CsCl-type MgPd (uniaxial strain ∥ [001]: +2%) was studied in AM05 (remark: without LO-TO splitting), where its top zone-centre optical mode equals 256 cm-1.

Within PBE+D3(BJ), HfF2I2 (space group Cmmm) (at 0.5 GPa) (remark: without LO-TO splitting) is found to have a top zone-centre optical mode of 441 cm-1.

Within SevenNet-0 (machine-learned potential), Hf2ZrCN2 (space group C2, #5) (remark: without LO-TO splitting) is found to have a top zone-centre optical mode of 612 cm-1.

Pb2HfTiO6 (space group P4/mmm, #123) was studied in MACE-MPA-0+D3(BJ) (machine-learned potential) (remark: without LO-TO splitting), where its top zone-centre optical mode equals 739 cm-1.

Within PBEsol, sulphur (space group P3_121, #152) (remark: without LO-TO splitting) is found to have a top zone-centre optical mode of 473 cm-1. In the lab, S (orthorhombic S8, Fddd) shows a highest zone-centre phonon of 470 cm⁻¹ (powder, Raman).

Within PET-OMat-S+D3(BJ) (machine-learned potential), an atomically thin sheet of ordered W0.5Mo0.5S2 (+3.2% uniaxial strain along the shortest lattice vector, other dimensions fixed) (remark: without LO-TO splitting) is found to have a top zone-centre optical mode of 447 cm-1.

zinc-blende gallium antimonide (in the unit cell of GaBi) was studied in PBE (remark: without LO-TO splitting), where its top zone-centre optical mode equals 183 cm-1. Measurements on GaSb (F-43m) find a highest zone-centre phonon of 226 cm⁻¹ (by Raman scattering, on a bulk sample).

matlockite-type BaFCl (space group P4/nmm, #129) was studied in PBEsol (remark: without LO-TO splitting), where its top zone-centre optical mode equals 284 cm-1.

Within PBE, an atomically thin sheet of ordered AlSe0.5S0.5 (remark: without LO-TO splitting) is found to have a top zone-centre optical mode of 466 cm-1.

Within PET-OMat-S (machine-learned potential), Na3Hg (space group Fm-3m, #225) (at a pressure of 4.5 GPa) (remark: without LO-TO splitting) is found to have a top zone-centre optical mode of 180 cm-1.

HfZrS2Se2 (space group P-3m1, #164) (biaxially strained by -2% in the (0001) plane) was studied in PET-OMAD-S+D3(BJ) (machine-learned potential) (remark: without LO-TO splitting), where its top zone-centre optical mode equals 332 cm-1.

Within PBE, Ga4P2AsSb (space group Cm, #8) (remark: without LO-TO splitting) is found to have a top zone-centre optical mode of 348 cm-1.

cubic BTO (space group Pm-3m, #221) (at a pressure of 4 GPa) was studied in MACE-MPA-0 (machine-learned potential) (remark: without LO-TO splitting), where its top zone-centre optical mode equals 456 cm-1. In experiments on BaTiO3 (P4mm) at ambient pressure, the highest zone-centre phonon is 515 cm⁻¹ (single crystal, Raman).

cubic gallium(III) phosphide (under uniaxial strain of +2% in the [110] direction, other dimensions fixed) was studied in PET-OMat-S (machine-learned potential) (remark: without LO-TO splitting), where its top zone-centre optical mode equals 341 cm-1. Experimentally, unstrained GaP (zinc blende, F-43m) has a highest zone-centre phonon of 367 cm⁻¹ (Raman spectroscopy).

KAg2PS4 (space group I-42m, #121) (in the unit cell of KAg2SbS4) was studied in PBE (remark: without LO-TO splitting), where its top zone-centre optical mode equals 460 cm-1.

Within PBEsol, MgZnO2 (space group Pmc21) (-1.6% uniaxial strain along [100]) (remark: without LO-TO splitting) is found to have a top zone-centre optical mode of 552 cm-1.

Within LDA, PbHgS2 (space group P3m1) (remark: without LO-TO splitting) is found to have a top zone-centre optical mode of 292 cm-1.

Within SevenNet-0 (machine-learned potential), CuAsF4 (space group R-3m, #166) (remark: without LO-TO splitting) is found to have a top zone-centre optical mode of 306 cm-1.

Within r²SCAN, zinc-blende mercuric sulfide (remark: without LO-TO splitting) is found to have a top zone-centre optical mode of 161 cm-1. Measurements on HgS (F-43m) find a highest zone-centre phonon of 177 cm⁻¹ (film, optical spectra).

In5AlP6 (space group P3m1) was studied in PET-MAD-S 1.6 (machine-learned potential) (remark: without LO-TO splitting), where its top zone-centre optical mode equals 435 cm-1.

Within MACE-MPA-0 (machine-learned potential), CdSiN2 (space group R3m, #160) (at a pressure of 16 GPa) (remark: without LO-TO splitting) is found to have a top zone-centre optical mode of 1069 cm-1.

Au3Sb4Sn2 (space group P-3m1, #164) was studied in PET-OMat-S (machine-learned potential) (remark: without LO-TO splitting), where its top zone-centre optical mode equals 126 cm-1.

An atomically thin sheet of tungsten disulphide (biaxial strain ε∥ = +1.5%) was studied in GFN1-xTB (tight binding) (remark: without LO-TO splitting), where its top zone-centre optical mode equals 440 cm-1.

ordered Hf0.5Zr0.5 (space group P-6m2, #187) (biaxially strained by -4.5% in the (0001) plane) was studied in PBEsol (remark: without LO-TO splitting), where its top zone-centre optical mode equals 152 cm-1.